DFT results

1. Mo2ULi2O10 in P-1: DFT (r2SCAN) lattice parameter a 5.392 Å, b-axis length 5.817 Å, lattice parameter c 8.242 Å; vs experiment: a = 5.346, b = 5.83, c = 8.265 Å (X-ray diffraction, on the paper's own axes)
2. (110) Pd2ZrMg surface in Fm-3m, d_slab = 11.4 Å: rVV10 workfunction 4.09 eV
3. ordered Ga0.625Al0.375Se0.5S0.5 in P3m1, neutral V_S (site 2 of 4), 48-atom host supercell: HSE06+D3(BJ) computed largest gap near EF 1.205 eV, computed energy separation between the highest filled and lowest empty states 1.205 eV
4. MnSeF in P3m1, free-standing 2D crystal, 3-layer: hybrid DFT (HSE06) (remark: doubtful) workfunction 6.05 eV